{"formula": "In3AlN2As2", "sg": "Cm", "case": "(010) surface, 9.1 Å film", "xc": "r2SCAN+rVV10", "ionization potential (IP) [eV]": 4.85}
{"formula": "Ca2PbBr6", "case": "Se_Br defect (next to 1 Ca and 2 Pb) in a sheet, 1 in 18", "xc": "HSEsol", "electron affinity χ [eV]": 6.33}
{"formula": "Ca2Rh", "sg": "I4/mcm, #140", "xc": "r2SCAN+SOC", "ΔHf [eV atom⁻¹]": -0.33}
{"formula": "TiNb2Mo3", "sg": "Cmm2", "case": "(010) surface, 9.0 Å film", "xc": "MS-B86bl", "computed bandgap [eV]": 0.00}
{"formula": "Zr3TiNb2Sn2Pb", "sg": "Amm2, #38", "xc": "DFT-r2SCAN", "average nearest-neighbor distance around Nb (CN = 4) [Å]": 2.827}
{"formula": "Al8P5Bi3", "sg": "Pm, #6", "xc": "DFT-HSE06", "D_calc [g/cc]": 4.294, "average nearest-neighbour interatomic distance [Å]": 2.438, "a-axis lattice constant [Å]": 8.213, "cell length b [Å]": 4.087, "unit cell dimension c [Å]": 12.21, "β angle of the conventional unit cell [°]": 109.6}
{"formula": "Cr4AlTe8", "sg": "F-43m, #216", "case": "(001) facet, 16.6 Å film", "xc": "DFT-PBEsol", "magnetization M [μ_B/atom]": 0.84}
{"formula": "MoAs", "sg": "P-6m2", "case": "(11-20) surface, 6.6 Å film", "xc": "DFT-HSE06", "remark": "doubtful: it includes the strain energy of another functional's geometry", "γ_surf [J/m²]": 2.12}
{"formula": "Hg3ZnTe4", "sg": "Amm2", "case": "As substituting for Te (next to 3 Hg and 1 Zn), 25% As", "xc": "DFT-HSE06", "computed E_LUMO − E_HOMO [eV]": 0.000}
{"formula": "Ti3Ru4Al", "sg": "Pmmm", "xc": "DFT (LDA)", "near-Fermi-level density of states (DOS, window half-width ≈ 0.4 eV) [states/eV per atom]": 0.429}
{"formula": "Hf3Zr3TiN8", "sg": "R-3m, #166", "case": "Ti_Hf^0 defect, 30-atom cell, from the pure elements", "xc": "DFT-HSE06", "remark": "doubtful: it includes the strain energy of another functional's geometry", "formation energy [eV]": 0.55}
{"formula": "Ti5GaSb2", "sg": "I4/mcm, #140", "case": "(101) facet, 9.2 Å film", "xc": "DFT-PBEsol", "E_vac − EF [eV]": 3.88}
{"formula": "ordered Cd0.25Zn0.75Se", "sg": "Cm, #8", "case": "Al_Zn defect (site 1 of 3), 1 in 12", "xc": "optB86b-vdW", "computed maximum bandgap in the neighbourhood of the Fermi energy [eV]": 0.851, "computed E_LUMO − E_HOMO [eV]": 0.000, "measured": "Cd0.25Zn0.75Se (alloy, F-43m): band gap = 2.46 eV (film, 15 K, photoluminescence)"}
{"formula": "ordered ReS0.5Se0.5Te", "sg": "P-1, #2", "case": "ultrathin sheet, 1 layer", "xc": "rVV10", "cleaving energy [J/m²]": 0.44}
{"formula": "YCu7O12", "sg": "Im-3, #204", "case": "O_i^0 defect, 40-atom cell, from the pure elements", "xc": "DFT-HSE06", "remark": "doubtful: it includes the strain energy of another functional's geometry", "formation energy [eV]": 2.49}
{"formula": "AuCoO2", "sg": "R-3m", "case": "(11-20) surface, 10.0 Å film", "xc": "DFT-PBEsol", "remark": "doubtful", "E_vac − EF [eV]": 4.85}